indium gallium aluminum arsenide InGa<sub>4</sub>Al<sub>2</sub>As<sub>7</sub> in R3m, no. 160 / HSE06 / theoretical widest gap near the Fermi level 1.026 eV / theoretical gap between filled and empty levels 1.026 eV
yttrium scandium indium nitride Y<sub>2</sub>ScInN<sub>4</sub> in Pmm2, no. 25 / LDA / theoretical widest gap near the Fermi level 0.694 eV / theoretical gap between filled and empty levels 0.694 eV
ordered In<sub>0.5</sub>Ga<sub>0.5</sub>N in Cc, no. 9 / PBEsol / theoretical widest gap near the Fermi level 0.495 eV / theoretical gap between filled and empty levels 0.495 eV [experimental value: In0.5Ga0.5N (alloy, wurtzite, P63mc): band gap 1.75 eV (film, 295 K, optical absorption)]
yttrium vanadium oxide Y<sub>3</sub>VO<sub>7</sub> in C222<sub>1</sub>, no. 20, neutral Y monovacancy (v<sub>Y</sub>) (6-fold site), 44-atom host supercell / HISS / theoretical widest gap near the Fermi level 2.896 eV / theoretical gap between filled and empty levels 2.896 eV / net spin moment of the cell 3 μB / largest spin moment on one atom 0.824 μB
CdHg3S4 in Pmn21, Zn substituting for Cd, 1 in 4 / evGW@r²SCAN / theoretical widest gap near the Fermi level 0.451 eV / theoretical gap between filled and empty levels 0.451 eV
Hf2 S3 Se5 Zr2 in P1, no. 1, neutral Zr monovacancy (VZr) (next to 4 S and 2 Se), 24-atom host supercell / HISS (remark: doubtful: the cell, or its vacuum, may be too small for this result) / theoretical widest gap near the Fermi level 1.385 eV / theoretical gap between filled and empty levels 1.385 eV
indium gallium aluminum phosphide InGa<sub>2</sub>AlP<sub>4</sub> in Amm2, no. 38 / DD-r²SCANH / theoretical widest gap near the Fermi level 2.179 eV / theoretical gap between filled and empty levels 2.179 eV
YSc4Al3N8 in R3m / DD-r²SCANH / theoretical widest gap near the Fermi level 1.293 eV / theoretical gap between filled and empty levels 1.293 eV